compound; space group; case; method; remark; result; measured
tetragonal RuCu4Ag4; I4/mmm; -; PET-OMat-S (machine-learned potential); -; "elastic constant C44 54.41 GPa; Poisson's ratio (Voigt–Reuss–Hill average) 0.369; polycrystalline longitudinal elastic wave velocity vl 4.160 km/s; S-wave velocity of the polycrystalline material 1.895 km/s; ΘD (elastic) 258.9 K"; -
Sr2FeO4; I4/mmm; spins up-up-down-down; r²SCAN; -; net magnetization 0.00 μB/atom; -
orthorhombic KPbBr3 (potassium lead tribromide); Pnma; -; r²SCAN; -; hole effective mass (harmonic mean over directions) 1.895 mₑ; -
trigonal VTaSiC3; P3m1; uniaxial strain ε = +0.5% along [1-100]; r²SCAN; -; "unit-cell parameter c 8.144 angstrom; calculated density 6.821 g/cm^3; mean NN distance 1.945 angstrom; shortest Si–neighbor distance in the first coordination shell 1.916 angstrom; longest Si bond length in the first coordination shell 1.934 angstrom; average lateral strain -0.115 %"; -
rhombohedral ordered Zn0.6Hg0.4S0.2Te0.8; R3m; -; HISS; -; mean atomic volume 29.0 Å3/atom; -
monoclinic ordered Sn0.5GeSi1.5N4; Pm; -; MACE-MPA-0 (machine-learned potential); without LO-TO splitting; ω_max(Γ) 929 cm⁻¹; -
monoclinic Ga3SbN2As2; Pm; -; HSE06; doubtful: it includes the strain energy of another functional's geometry; heat of formation -0.09 eV per atom; -
orthorhombic V3Cr3Ge2; Pmm2; [010], [001] shear strain component = +3%; PBEsol; -; "electronic DOS in a window of about ±0.2 eV centered on the Fermi energy 0.477 states/eV per atom; strain energy Es 4.119 meV per atom; shear stress τ 3.610 GPa"; -
tetragonal Cs2InH5; P4/mmm; -; PET-OMAD-S (machine-learned potential); -; mean atomic volume 21.1 Å3/atom; -
trigonal HgSnSe; P3m1; -; PBEsol; without LO-TO splitting; ω_max(Γ) 133 cm⁻¹; -
rhombohedral Rh2CoPtAl4; R-3m; (0001)-plane biaxial strain: -2%; LDA; -; "electronic DOS in a window of about ±0.2 eV centered on the Fermi energy 0.629 states/eV per atom; spin polarisation in the vicinity of the Fermi level 7.30 %; largest on-site spin moment 0.344 μ_B"; -
hexagonal MoN (molybdenum mononitride); P63/mmc; (11-20)-plane biaxial strain: -1%; r²SCAN; -; mean atomic volume 9.9 Å3/atom; unstrained MoN (P63mc): volume 10.01 Å³/atom (diffraction)